formula; symmetry; case; theory; remark; result; expt.
orthorhombic Hf2ZrTiO8; C222; -; DFT-PBEsol; -; theoretical Eg 3.00 eV; -
tetragonal Fe2As; P4/nmm; +0.75% biaxial strain in the (001) plane; DFT-PBE; -; "N(E) within ~0.2 eV of EF 0.894 states/eV per atom; spin polarization near EF -70.07 %; maximum atom-resolved spin moment 2.549 Bohr magnetons; strain-induced change in total energy 0.455 meV/atom; average in-plane stress (tensile positive) 1.220 GPa"; unstrained Fe2As (P4/nmm): ordered moment 1.28 μB (for Fe, neutron diffraction)
orthorhombic ordered Zr0.75Ti0.25O2; Pmmm; -; DFT-r2SCAN; -; V/N 10.6 Å³ per atom; -
In2AlP3; I-4m2; -; PW91; -; theoretical Eg 1.13 eV; -
trigonal ScMn2Sb2; P-3m1; +1.2% biaxial strain in the (0001) plane; AM05; -; "N(E) within ~0.2 eV of EF 0.801 states/eV per atom; maximum atom-resolved spin moment 3.404 Bohr magnetons"; -
LiPC2O6; R32; -; DFT-PBE; -; V/N 10.3 Å³ per atom; -
orthorhombic NbZrTi2Si8; Amm2; -; r2SCAN+SOC; -; N(E) within ~0.4 eV of EF 0.320 states/eV per atom; -
trigonal Co10NiCu; P3m1; -; DFT-PBE; -; V/N 10.9 Å³ per atom; -
orthorhombic BWO (Bi2WO6); Cmce; -; HSE06@PBE; -; theoretical min. direct gap 2.077 eV; -
rhombohedral CdPbSTe; R3m; -; DFT-r2SCAN; -; softest optical mode frequency at q = 0 (negative if unstable) 53.33 cm⁻¹; -
ZrTiSn2S8; P2/m; +0.8% biaxial strain in the (001) plane; PBE+D3(BJ); -; "N(E) within ~0.4 eV of EF 0.168 states/eV per atom; strain-induced change in total energy 1.068 meV/atom; average in-plane stress (tensile positive) 1.102 GPa"; -
rhombohedral CoPd; R-3m; -; DFT-PBEsol; -; "unit-cell parameter a 2.647 angstrom; c-axis length 12.68 angstrom; ρ 10.71 g/cm3; average distance from each atom to its closest neighbor 2.608 angstrom; minimum distance from Co to its nearest neighbors 2.608 angstrom; distance from Co to its farthest first-shell neighbor 2.647 angstrom"; -
Ba2SnTiO6; Pmm2; at 3 GPa; rigid-ion Morse (force field); doubtful; V/N 13.2 Å³ per atom; -
cubic KTiH3; Pm-3m; -; PET-OMat-S (machine-learned potential); not the ground state; bulk modulus 42 GPa; -
InGa2N2Sb; P3m1; -; PET-MAD-S 1.6 (machine-learned potential); -; "C11 199.7 GPa; C12 93.01 GPa; C13 11.02 GPa; C33 116.1 GPa; C44 -14.98 GPa"; -
orthorhombic Hf4Ti4Si5; Cmmm; -; WC; -; N(E) within ~0.4 eV of EF 0.844 states/eV per atom; -
tetragonal NdFe4B4; P42/n; -; DFT-PBE; -; formation energy per atom -0.44 eV atom⁻¹; -
rhombohedral Li7Au2N3; R-3m; -; DFT-PBE; -; theoretical Eg 0.22 eV; -
wurtzite aluminium nitride; P63mc; at 10 GPa; DFT-HSE06; -; theoretical min. direct gap 5.976 eV; AlN (wurtzite, P63mc) at ambient pressure: band gap 6.2 eV (300 K, direct)
hexagonal Pd3Au3Sn2; P-6m2; on the lattice of Ni3Au3Sn2; optB86b-vdW; -; N(E) within ~0.2 eV of EF 0.362 states/eV per atom; -
trigonal InGaAsSb; P3m1; +1% biaxial strain in the (0001) plane; DFT-PBE; -; "N(E) within ~0.2 eV of EF 0.118 states/eV per atom; strain-induced change in total energy 1.611 meV/atom; average in-plane stress (tensile positive) 0.882 GPa"; -
Hf3SnSe2S6; -; sheet, +0.75% biaxial strain in its plane; r2SCAN+rVV10; -; "strain-induced change in total energy 1.238 meV/atom; average in-plane stress σ2D (+ tensile, − compressive) 0.681 N/m"; -
orthorhombic Sn2SiGe3; Imm2; +1% biaxial strain in the (001) plane, other dimensions held; rSCAN; -; N(E) within ~0.2 eV of EF 0.030 states/eV per atom; -
cubic cesium hexachlororuthenate (Cs2RuCl6); Fm-3m; -; DFT-PBEsol; -; "Voigt–Reuss–Hill shear modulus 6.48 GPa; VRH Young's modulus 16.61 GPa; C11 19.20 GPa; C12 9.37 GPa; C44 7.80 GPa; maximum atom-resolved spin moment 1.376 Bohr magnetons"; -